DFT results

DFT-PBE gives CdMnTe₂ [Pmn2₁] (remark: not the ground state) an energy of formation of -0.25 eV per atom. DFT-PBEsol gives ScGaO3 [R3c] an energy of formation of -2.76 eV per atom. DFT-PBE gives ScTi₂Ru₃ [P3̄m1] (remark: doubtful: it includes the strain energy of another functional's geometry) an energy of formation of -0.67 eV per atom. DFT (LDA) predicts that brunogeierite (GeFe₂O₄) has an energy of formation of -1.49 eV per atom. SevenNet-0 (machine-learned potential) gives orthorhombic CsPbBr₃ an energy of formation of -1.44 eV per atom. DFT (LDA) gives NiPdGe2 [Pmn21] (remark: doubtful: it includes the strain energy of another functional's geometry) an energy of formation of -0.38 eV per atom. DFT-PBE predicts that orthorhombic Ag2SO4 [Fddd] has an energy of formation of -0.87 eV per atom. Experiment gives it a formation enthalpy of -170.5 kcal/mol (II, 298 K). DFT-PBEsol gives spinel ZnIn₂O₄ an energy of formation of -1.60 eV per atom. DFT (r2SCAN) predicts that rhombohedral LaCoO₃ (remark: doubtful: it includes the strain energy of another functional's geometry) has an energy of formation of -2.55 eV per atom. As measured, it has a formation enthalpy of -1232 kJ/mol (powder, 298.15 K, acid solution calorimetry). RPBE gives Sr2ZrTiO6 [Pmm2] an energy of formation of -3.12 eV per atom. DFT-PBEsol predicts that Ba₄Sn₂TiRuO₁₂ [I4/mmm] has an energy of formation of -2.41 eV per atom. DFT-PBEsol gives Na2CO3 [C2/m] (remark: doubtful: it includes the strain energy of another functional's geometry) an energy of formation of -1.78 eV per atom. Experiment gives Na2CO3 (C2/m) a formation enthalpy of -1130.7 kJ/mol (298.15 K). PET-OMAD-S (machine-learned potential) gives Al₂B₄N₃P₃ [Cm] an energy of formation of -0.37 eV per atom. rev-vdW-DF2 gives an isolated sheet of ordered Sn₀.₅Ge₀.₅S [Pmc2₁] (1 monolayer) an energy of formation of -0.35 eV per atom. MACE-MPA-0 (machine-learned potential) predicts that GaAlInP₂As [Cm] has an energy of formation of -0.38 eV per atom. PBEsol+D3(BJ) gives a sheet of BiSbTe3 [R3m] (1 layer) (remark: doubtful: it includes the strain energy of another functional's geometry) an energy of formation of -0.01 eV per atom. DFT (r2SCAN) gives CoNiCu₂Al₆ [P3m1] (remark: doubtful: it includes the strain energy of another functional's geometry) an energy of formation of -0.43 eV per atom. DFT-PBE gives InAlPAs [R3m] (remark: doubtful: it includes the strain energy of another functional's geometry) an energy of formation of -0.34 eV per atom. PET-MAD-S 1.6+D3(BJ) (machine-learned potential) gives BiSbN2F2 [C2/c] an energy of formation of -0.86 eV per atom. DFT (r2SCAN) predicts that Al₃N₂P [P3m1] has an energy of formation of -1.05 eV per atom. PET-OMat-S (machine-learned potential) gives Cs₄Sb₃AsP₂ [Cm] an energy of formation of -0.38 eV per atom. MACE-MPA-0 (machine-learned potential) gives Sc₃SN₂ [Immm] an energy of formation of -1.84 eV per atom. PET-MAD-S 1.6 (machine-learned potential) predicts that LaPd2Ge2 [I4/mmm] has an energy of formation of -0.90 eV per atom. PBE+D3(BJ) predicts that an isolated sheet of Zn₂PBr [R3m] (1 monolayer) has an energy of formation of -0.35 eV per atom. DFT-PBEsol gives GaAlNAs [P3m1] an energy of formation of -0.26 eV per atom. DFT-PBEsol predicts that SrSi₂ [P3̄m1] has an energy of formation of -0.41 eV per atom. Experimentally, SrSi2 (I41/amd) has a formation enthalpy of -120.9 kJ/mol (298 K, Knudsen effusion mass spectrometry and weight loss). DFT (r2SCAN) gives Zn₄TeS₂Se [Pm] (remark: doubtful: it includes the strain energy of another functional's geometry) an energy of formation of -0.80 eV per atom. DFT-PBE gives Li₂TaNbO₆ [I4mm] (remark: doubtful: it includes the strain energy of another functional's geometry) an energy of formation of -2.57 eV per atom. rev-vdW-DF2 gives ZrGeSi₄N₈ [Pm] (remark: doubtful: it includes the strain energy of another functional's geometry) an energy of formation of -0.95 eV per atom. DFT-PBE predicts that ScInSi2O7 [C2] (remark: doubtful: it includes the strain energy of another functional's geometry) has an energy of formation of -2.70 eV per atom. r²SCAN+rVV10 predicts that Hf4ZrSe10 [C2/m] (remark: doubtful: it includes the strain energy of another functional's geometry) has an energy of formation of -1.56 eV per atom. revPBE predicts that a sheet of Sn2Pt2Se7S (remark: doubtful: it includes the strain energy of another functional's geometry) has an energy of formation of -0.33 eV per atom.